Computed values

## Ni2TiO4 (Fd-3m)
HSE06 results
remark: the magnetic order is undecided
site magnetic moment (max.): 1.71 μB
saturation magnetisation μ_0M_s: 0.64 T
energy by which FM order is favored over the best competing order: 1 meV per magnetic atom

## CaMo2O4 (I-4m2, tetragonal)
r2SCANh results
site magnetic moment (max.): 1.40 μB
saturation magnetisation μ_0M_s: 0.00 T

## CuTi15S32 (Cm, monoclinic)
r²SCAN results
remark: the magnetic order is undecided
site magnetic moment (max.): 0.27 μB
saturation magnetisation μ_0M_s: 0.01 T
energy by which FM order is favored over the best competing order: 0.0 meV per magnetic atom

## Ag16Hg7RuSi8O32 (P1, triclinic)
r2SCANh results
remark: the magnetic order is undecided
site magnetic moment (max.): 1.79 μB
saturation magnetisation μ_0M_s: 0.05 T

## dithorium trisulfide (Th2S3) (Pnma, orthorhombic)
r²SCAN results
remark: the magnetic order is undecided
site magnetic moment (max.): 0.06 μB
saturation magnetisation μ_0M_s: 0.03 T
absolute value of the spin polarization at E_F: 22 %
energy by which FM order is favored over the best competing order: 2 meV per magnetic atom

## Ca8Y7Bi8MoSe32 (C2/m, monoclinic)
HSEsol results
remark: the magnetic order is undecided
site magnetic moment (max.): 2.14 μB
saturation magnetisation μ_0M_s: 0.02 T

## FeCu3Al4 (P4/mmm, tetragonal)
r²SCAN results
site magnetic moment (max.): 0.94 μB
saturation magnetisation μ_0M_s: 0.00 T
absolute value of the spin polarization at E_F: 0.00 %
energy by which FM order is favored over the best competing order: -17 meV per magnetic atom

## Ni5SiS2 (I4/mmm, tetragonal)
r²SCAN results
remark: the magnetic order is undecided
site magnetic moment (max.): 0.29 μB
saturation magnetisation μ_0M_s: 0.00 T
absolute value of the spin polarization at E_F: 0.00 %
energy by which FM order is favored over the best competing order: -2 meV per magnetic atom

## CaMn2Ge2 (I4/mmm, tetragonal)
r²SCAN results
site magnetic moment (max.): 3.68 μB
saturation magnetisation μ_0M_s: 0.00 T
absolute value of the spin polarization at E_F: 0.00 %
energy by which FM order is favored over the best competing order: -186 meV per magnetic atom
experiment: ordered moment = 2.7 μB (for Mn, roughly, at 2 K, by neutron diffraction)

## Pr3Ni4Ga4 (I-43m, cubic)
r²SCAN results
remark: 4f moments left out
site magnetic moment (max.): 0.26 μB
saturation magnetisation μ_0M_s: 0.08 T
absolute value of the spin polarization at E_F: 57 %
energy by which FM order is favored over the best competing order: 11 meV per magnetic atom

## CoGeAs (P21/c, monoclinic)
r²SCAN results
remark: the magnetic order is undecided
site magnetic moment (max.): 0.48 μB
saturation magnetisation μ_0M_s: 0.00 T
absolute value of the spin polarization at E_F: 0.00 %
energy by which FM order is favored over the best competing order: -1 meV per magnetic atom

## CoPd8 (I4/mmm, tetragonal)
r²SCAN results
site magnetic moment (max.): 2.36 μB
saturation magnetisation μ_0M_s: 0.42 T
absolute value of the spin polarization at E_F: 48 %
energy by which FM order is favored over the best competing order: 63 meV per magnetic atom